MnZn2As2 [P-4m2]
functional: r²SCAN
volume: 20 Å³ per atom

LiSbO3 [C2/c]
functional: r²SCAN
volume: 12 Å³ per atom
lab value: LiSbO3 (Pnna): volume = 10.78 Å³/atom (diffraction)

NaLiBe2N2 [I4/mcm]
functional: HSE
volume: 10 Å³ per atom

Cs2BeF4 [F-43m]
functional: GGA-PBE
volume: 20 Å³ per atom

vysotskite (PdS) [P42/m]
functional: GGA-PBE
volume: 18 Å³ per atom
lab value: volume = 17.07 Å³/atom (diffraction)

YAlTe3 [I-4m2]
functional: rev-vdW-DF2
volume: 34 Å³ per atom

Cr2BeB6 [P6/mmm]
functional: r²SCAN
volume: 8 Å³ per atom

Bi3InO6 [R3]
functional: r²SCAN+U
volume: 15 Å³ per atom